{"formula": "GeSnTb", "sg": "Cmcm, #63", "xc": "r2SCAN+rVV10", "incompressibility [GPa]": 74}
{"formula": "PdPt4", "sg": "Immm, #71", "case": "(013)-oriented surface", "xc": "DFT (r2SCAN)", "surface energy γ [J/m2]": 1.79}
{"formula": "ordered Sn0.5Ge0.5O2", "sg": "Cmmm, #65", "xc": "DFT (r2SCAN)", "optical dielectric constant calculated with r2SCAN": 4.14}
{"formula": "Gd2Mo3O12", "sg": "P-421m", "case": "interstitial Li", "xc": "DFT (r2SCAN)", "remark": "may include the filling of a band", "E_bind (single Li interstitial) [eV]": 1.07, "insertion voltage for a single Li atom [V]": 1.07}
{"formula": "Ba2Cu2Te5Th", "sg": "C2/m, #12", "xc": "hybrid DFT (HSE06)", "calculated E_g (direct) [eV]": 0.90, "calculated energy gap including spin-orbit interaction [eV]": 0.53}
{"formula": "Ta6ReAu", "sg": "P4/mmm", "xc": "r2SCAN+rVV10", "shear modulus G [GPa]": 79, "tensile modulus [GPa]": 213}
{"formula": "AlBa8F40Rh7", "sg": "P-1, #2", "case": "(010)-oriented surface", "xc": "DFT (r2SCAN)", "remark": "may be polar", "surface energy γ [J/m2]": 0.58}
{"formula": "As2CaZn2", "sg": "P-3m1, #164", "xc": "hybrid DFT (HSE06)", "calculated band gap [eV]": 1.26}
{"formula": "As3Sc4Se", "sg": "Cmmm, #65", "xc": "DFT (r2SCAN)", "net magnetization [Bohr magnetons per atom]": 0.00}
{"formula": "GaSmTe2", "sg": "R-3m, #166", "xc": "HSE06+D3", "atomic volume [Å3/atom]": 29.9}
{"formula": "Ge2InO7Tb", "sg": "C2, #5", "xc": "DFT (r2SCAN)", "elongation of the equilibrium morphology": 1.022, "flatness of the crystal's equilibrium form": 1.14}
{"formula": "ordered Mg0.8Cd0.2Te", "sg": "P3m1, #156", "xc": "r2SCAN+rVV10", "static relative permittivity ε_r screening a point charge": 7.8}
{"formula": "SrNdCuS3", "sg": "Pnma", "xc": "hybrid DFT (HSE06)", "remark": "4f levels left out", "calculated E_g (direct) [eV]": 2.11, "experiment": "band gap 1.94 eV (powder, diffuse reflectance)"}
{"formula": "AlCu2GaTe4", "sg": "I-4, #82", "xc": "Slack's formula on r2SCAN+rVV10's elastic constants", "lattice thermal conductivity at 300 K from the Slack model [W m-1 K-1]": 3.4}
{"formula": "CeCo3B2", "sg": "P6/mmm", "xc": "DFT (r2SCAN)", "atomic volume [Å3/atom]": 11.0, "experiment": "volume 11.23 Å³/atom (diffraction)"}
{"formula": "Gd2CoGa4Ge2", "sg": "I4/mmm", "case": "(114) surface", "xc": "DFT (r2SCAN)", "E_vac − E_F [eV]": 4.17}
{"formula": "FeSi-type SiTc", "case": "(221)-oriented surface", "xc": "DFT (r2SCAN)", "surface energy γ [J/m2]": 2.60}
{"formula": "Mg4Se15TeZn12", "sg": "Cm, #8", "xc": "r2SCANh", "calculated energy gap including spin-orbit interaction [eV]": 2.50, "theoretical density [g/cm³]": 4.76, "E_compound − E_competing phases [meV atom⁻¹]": 19}
{"formula": "PdCu2", "sg": "I4/mmm", "xc": "DFT (r2SCAN)", "atomic volume [Å3/atom]": 12.6}
{"formula": "NP-LaPtSn", "xc": "DFT-PBEsol", "atomic volume [Å3/atom]": 23.4, "experiment": "volume 23.63 Å³/atom (diffraction)"}
{"formula": "Sr3MgGe2O8", "sg": "C2/c", "xc": "DFT (r2SCAN)", "shear modulus G [GPa]": 55, "tensile modulus [GPa]": 138}
{"formula": "BiOS", "sg": "Cmce, #64", "xc": "DFT (r2SCAN)", "formation energy per atom [eV/atom]": -0.83}
{"formula": "Mg2As2O7·2H2O", "sg": "P21/c", "case": "interstitial Be", "xc": "DFT (r2SCAN)", "remark": "with the framework broken", "E_bind (single Be interstitial) [eV]": 2.19}
{"formula": "Mg7O48Ta16V", "sg": "Fmmm, #69", "xc": "hybrid DFT (HSE06)", "calculated band gap [eV]": 1.72}